First-principles data

optB86b-vdW gives In substituting for Au (site 3 of 5) in ZnCu3Au12 (space group P4/mmm) (4.17% In substitution) (remark: doubtful) a density of states within about 0.4 eV of the Fermi level of 0.296 states/eV per atom.

DFT (PBEsol) predicts that a neutral C vacancy (site 2 of 3) in monoclinic V6C5 (space group C2/m) (cell size N_atoms = 33) has a density of states within about 0.4 eV of the Fermi level of 0.533 states/eV per atom.

hybrid DFT (HSE06) predicts that Al8MoTaTi2 (space group Pmm2) has a density of states within about 0.4 eV of the Fermi level of 0.385 states/eV per atom.

HISS gives As substituting for Si (site 2 of 2) in Mg2Si (space group P-62m) (1 of 18 replaced) a density of states within about 0.4 eV of the Fermi level of 0.135 states/eV per atom.

vdW-DF-cx gives Mn2Co3PtNi2 (space group Cmmm) a density of states within about 0.4 eV of the Fermi level of 1.530 states/eV per atom, a spin polarisation near the Fermi level of -3.71 % and a largest spin moment on one atom of 3.022 μB.

OFR2 predicts that Sc5Sb4Se (space group Immm) has a density of states within about 0.4 eV of the Fermi level of 0.304 states/eV per atom.

AM05 gives Ag3Pd2Mg3 (space group P-62m) a density of states within about 0.4 eV of the Fermi level of 0.329 states/eV per atom.

DFT (r2SCAN) gives MnB2 (space group P6/mmm) a density of states within about 0.4 eV of the Fermi level of 0.145 states/eV per atom and a largest spin moment on one atom of 3.055 μB. In the lab, it shows an ordered moment of 2.6 μB (for Mn, by neutron diffraction).

DFT (r2SCAN) predicts that Al4Pd2RuLa (space group R-3m) has a density of states within about 0.4 eV of the Fermi level of 0.392 states/eV per atom.

vdW-DF2 predicts that MnFe5Pd3Ni3 (space group Cm) has a density of states within about 0.4 eV of the Fermi level of 0.916 states/eV per atom, a spin polarisation near the Fermi level of -20.12 % and a largest spin moment on one atom of 3.297 μB.

mTASK predicts that ZnRh3La2 (space group R-3m) has a density of states within about 0.4 eV of the Fermi level of 0.405 states/eV per atom.

r²SCAN+rVV10+SOC gives Au substituting for Cu in ordered CuGa0.5Al1.5 (space group P-4m2) (1 of 8 replaced) a density of states within about 0.4 eV of the Fermi level of 0.266 states/eV per atom.

r²SCAN+D3(BJ) predicts that In3TiZr3Se8 (space group R-3m) has a density of states within about 0.4 eV of the Fermi level of 0.552 states/eV per atom.

TM gives Au substituting for Co (site 2 of 2) in Co3RuSi8 (space group Fmmm) (1 of 6 replaced) a density of states within about 0.4 eV of the Fermi level of 0.344 states/eV per atom.

hybrid DFT (HSE06) predicts that As substituting for Te (3-fold site) in HfCu2Rb2Te4 (space group C2/m) (12.5% As substitution) (remark: doubtful) has a density of states within about 0.4 eV of the Fermi level of 0.184 states/eV per atom.

r²SCAN+rVV10 gives a neutral Mo vacancy (site 2 of 2) in WMo2SnS8 (space group P3m1) (36-atom cell) a density of states within about 0.4 eV of the Fermi level of 0.105 states/eV per atom.

DFT (r2SCAN) predicts that a neutral W vacancy in WVTiSi6 (space group P2) (cell size N_atoms = 36) has a density of states within about 0.4 eV of the Fermi level of 0.333 states/eV per atom.

optB88-vdW predicts that SrMgPd (space group Pnma) has a density of states within about 0.4 eV of the Fermi level of 0.431 states/eV per atom.

DFT (PBEsol) gives Au substituting for Hg (4-fold site) in Hg19Rb5 (space group I4/m) (1 of 19 replaced) a density of states within about 0.4 eV of the Fermi level of 0.342 states/eV per atom.

optB86b-vdW predicts that Au substituting for Pt (site 1 of 2) in Al16Pt7Ti6 (space group Fm-3m) (1 of 7 replaced) has a density of states within about 0.4 eV of the Fermi level of 0.351 states/eV per atom.

r²SCAN+SOC predicts that Au substituting for Cu in Ti2CuSn (space group P4/mmm) (1 in 8) has a density of states within about 0.4 eV of the Fermi level of 0.955 states/eV per atom.

DFT (r2SCAN) predicts that Ge substituting for Al (8-fold site) in Al3Co2Ti (space group P4/mmm) (1 of 12 replaced) has a density of states within about 0.4 eV of the Fermi level of 0.568 states/eV per atom.

HSE03 predicts that Pd5CoFe4Mn2 (space group Pmm2) (remark: not the ground state) has a density of states within about 0.4 eV of the Fermi level of 0.383 states/eV per atom, a spin polarisation near the Fermi level of -47.15 % and a largest spin moment on one atom of 4.276 μB.

DFT (r2SCAN) predicts that neutral antisite Cu on the Ni sublattice in Cu3Ni (space group I4/mmm) (cell size N_atoms = 32) has a density of states within about 0.4 eV of the Fermi level of 0.498 states/eV per atom.